[r2SCAN] BaP₂S₈Ti [P3̄, trigonal], +3% biaxial strain in the (0001) plane (remark: without LO-TO splitting): maximum zone-center phonon frequency (no LO-TO splitting) = 607 cm-1
[DD-PBE0] titanium dioxide (TiO₂) [P3₂21, trigonal]: calculated band gap Eg = 6.01 eV [experimental value: TiO2 (phase not stated): band gap 3.0 eV (bulk)]
[r2SCAN] InS₂Sc [P6₃/mmc, hexagonal]: formation energy = -1.54 eV/atom
[LDA] Ba₂Pt₃ [P3̄m1, trigonal]: DOS within ~0.4 eV of EF = 0.724 states/eV per atom
[r2SCAN] BaBrHO [P6₃mc, hexagonal], on the lattice of SrHOBr: lowest q = 0 optical phonon frequency ν_opt (minus sign if imaginary) = 36.38 cm-1
[PBEsol] boron nitride (BN) [F4̄3m, cubic], +3.6% uniaxial strain along [001]: V/N = 6.0 Å3/atom [experimental value: unstrained BN (F-43m): volume 5.91 Å³/atom (diffraction)]
[HSE03] Ag₂CdTe₄Ti [I4̄2m, tetragonal]: calculated band gap Eg = 0.82 eV
[PET-OMat-S (machine-learned potential)] HfSi₂Ta₃ [Fmm2, orthorhombic]: GH = 105.2 GPa, Hill Young's modulus EH = 265.9 GPa, Poisson's ratio (Voigt–Reuss–Hill average) = 0.263, polycrystalline longitudinal sound velocity = 5.043 km/s, speed of sound (shear waves, polycrystal) = 2.859 km/s, θD from elastic constants = 370.2 K